DFT-PBEsol predicts that Hg1 S2 Se2 Zn3 (P3m1) (remark: without LO-TO splitting) has a maximum zone-center phonon frequency (no LO-TO splitting) of 329 cm⁻¹.
DFT-PBEsol gives As4 Cd1 Mg4 Pd1 (Pm) (remark: without LO-TO splitting) a maximum zone-center phonon frequency (no LO-TO splitting) of 290 cm⁻¹.
DFT-PBE gives ordered Mg0.5Zn0.5 (P6_3/mmc) a unit-cell edge length a of 5.293 angstrom, a length of lattice vector c of 8.990 angstrom, a ρ of 4.096 g/cc, an avg. NN distance r_NN of 2.779 angstrom and a smallest separation between any zinc atom and another atom of 2.568 angstrom.
SevenNet-0 (machine-learned potential) gives α-quartz SiO2 (P3221) a total-energy difference E − E_C2221 of 5.44 meV atom⁻¹.
DFT-r2SCAN gives an atomically thin sheet of silicon (Si) a min. optical phonon freq. at Γ (imag. as negative) of -99.64 cm⁻¹.
DFT-PBEsol gives Al4 Co1 Cu1 Ni2 (Pmmm) a ρ of 6.081 g/cc, an avg. NN distance r_NN of 2.473 angstrom, a unit-cell edge length a of 2.859 angstrom, a unit-cell edge length b of 5.743 angstrom, a length of lattice vector c of 5.783 angstrom and an average Cu-site bond length (8 nearest neighbors) of 2.521 angstrom.
DFT-PBE predicts that Ge3Si3N8 (P-6) (at 10 GPa) has an average volume per atom of 11.1 Å^3/atom.
DFT-PBEsol gives ZrSi5Ge6 (P3m1) an average volume per atom of 23.0 Å^3/atom.
DFT-r2SCAN gives Co1 Cu1 (P3m1) (+1% biaxial strain in the (0001) plane) a total magnetic moment per atom of 0.92 μ_B/atom.
DFT-PBE predicts that ordered Hf0.5Ti0.5O2 (Cmmm) has an E_f of -3.26 eV/atom. Experimentally, HfTiO4 (orthorhombic alpha-PbO2 type, disordered, Pbcn) has a formation enthalpy of -2034 kJ/mol (powder, 298 K, oxide-melt solution calorimetry with tabulated oxide enthalpies).
PET-OMat-S (machine-learned potential) predicts that silver (Ag) has an average volume per atom of 17.9 Å^3/atom. Experimentally, it has a volume of 17.05 Å³/atom (293 K, diffraction).
HSE03 predicts that NaLiB2O4 (C2) has a calculated energy band gap of 8.27 eV.
DFT-PBEsol gives spinel copper cobaltite a total magnetic moment per atom of 0.14 μ_B/atom.
MACE-MPA-0 (machine-learned potential) predicts that covellite copper(II) sulfide (P6_3/mmc) (+1.2% uniaxial strain along [0001]) has an average volume per atom of 17.3 Å^3/atom. When unstrained CuS (P63/mmc) is measured, the volume is 17.01 Å³/atom (diffraction).
SCAN predicts that alpha-manganese telluride (P6_3/mmc) has a max. atomic spin moment m_s of 4.136 Bohr magnetons. Experiment gives MnTe (P63/mmc) an ordered moment of 5 μB (NiAs type, for Mn).
SevenNet-0 (machine-learned potential) predicts that Co2 Cu4 Pt1 Ru1 (P4mm) has a min. optical phonon freq. at Γ (imag. as negative) of 45.30 cm⁻¹.
PET-MAD-S 1.6 (machine-learned potential) gives Al1 Cu1 Nb2 (Pmmm) (+2% biaxial strain in the (001) plane, other dimensions held) a min. optical phonon freq. at Γ (imag. as negative) of 40.08 cm⁻¹.
DFT-HSE06 gives MgO (Pm-3n) a calculated E_g (direct) of 4.443 eV. Experimentally, MgO (rock-salt, Fm-3m) has a band gap of 7.8 eV (approximate).
DFT-PBEsol gives BaCdN2C2S2Cl2 (Pm) an E_f of -0.61 eV/atom.
DFT-PBEsol gives Ni4GeSi3 (Pm) a K_0 of 176 GPa.
DFT-r2SCAN gives C1 N3 Nb2 V2 (Imm2) (-1.5% uniaxial strain along [001]) an average volume per atom of 9.8 Å^3/atom.
DFT (LDA) gives As2 Ga2 In1 P1 (Imm2) (-2% biaxial strain in the (001) plane) a calculated energy band gap of 0.36 eV.
DFT-PBE predicts that a sheet of ReSSe (remark: without LO-TO splitting) has a maximum zone-center phonon frequency (no LO-TO splitting) of 365 cm⁻¹.
PBE+D3(BJ) predicts that F2 P1 Rb5 (P4/mmm) (on the lattice of Rb5PH2) has an avg. NN distance r_NN of 2.871 angstrom and an average F-site bond length (5 nearest neighbors) of 2.790 angstrom.
PET-OMAD-S (machine-learned potential) predicts that Mn (Fm-3m) (at 4 GPa) has an average volume per atom of 10.2 Å^3/atom. In experiments on Mn (I-43m) at ambient pressure, the volume is 12.21 Å³/atom (298 K, diffraction).
PET-OMAD-S (machine-learned potential) gives niobium diphosphide (NbP2) (P6/mmm) (remark: without LO-TO splitting) a maximum zone-center phonon frequency (no LO-TO splitting) of 306 cm⁻¹.
GW (G0W0@PBE) gives Zr2Fe2AsI (R3m) (at 2.5 GPa) a calculated E_g (direct) of 0.386 eV.
DFT-PBEsol gives hexagonal lithium peroxide (P6_3/mmc) (-0.75% biaxial strain in the (0001) plane) a static ε_r of 8.7.
DFT-PBE gives Ge3 La1 Rh1 (I4mm) a near-Fermi-level density of states (DOS, window half-width ≈ 0.2 eV) of 0.312 states/eV per atom.
DFT-PBEsol predicts that Cd3Al2Sn3C2 (P-6m2) (at 3 GPa) has a near-Fermi-level density of states (DOS, window half-width ≈ 0.2 eV) of 0.387 states/eV per atom.
DFT-PBEsol predicts that an atomically thin sheet of platinum diselenide (PtSe2) has a valence band maximum below the vacuum level of 5.73 eV.
DFT-r2SCAN predicts that TaVO4 (Pmn21) (on the lattice of TaNbO4) has a total magnetic moment per atom of 0.33 μ_B/atom.